Formula  Symmetry  Case  Method  E_f [eV atom⁻¹]  experimental value
Mg2Ni21B6  Fm-3m, cubic  -  r²SCAN  -0.27  -
Lu7ScHf6N14  R-3, rhombohedral  -  r²SCAN  -2.05  -
SrLa3Al4O12  P4/mmm, tetragonal  -  r2SCANh  -3.44  -
ScZr2Cu2  I4/mmm  -  GGA-PBEsol  -0.17  -
Lu2MgZrS6  C2/m  -  r²SCAN  -2.01  -
AlTi2Se4  Pm  -  r2SCAN+rVV10  -1.19  -
VCo2Cu  Fm-3m, cubic  -  r²SCAN  -0.02  -
IrAsSe  Pmn21, orthorhombic  -  r2SCAN+rVV10  -0.59  -
nickel monoboride (NiB)  Pnma, orthorhombic  -  r²SCAN  -0.24  NiB (Cmcm): formation enthalpy -46 kJ/mol, or -0.2384 eV/atom (quoted from thermochemical reference data)
YBiMg2O6  R3, rhombohedral  -  r²SCAN  -2.49  -
chalcopyrite zinc germanium diarsenide  I-42d, tetragonal  -  r²SCAN  -0.23  formation enthalpy -73.2 kJ/mol
Te6S3O20  Pm  -  r2SCAN+D4  -1.20  -
beryllium difluoride (BeF2)  Cmcm, orthorhombic  -  r2SCAN+rVV10  -3.49  BeF2 (quartz type, P3121): formation enthalpy -1026.8 kJ/mol (298 K)
Ni4Ga4Si4H  R3m  no spin  r²SCAN  -0.18  -
Ho5Ir4Si10  P4/mbm, tetragonal  -  r²SCAN  -0.96  -
La3AgO6  P2/m, monoclinic  -  HSEsol  -2.74  -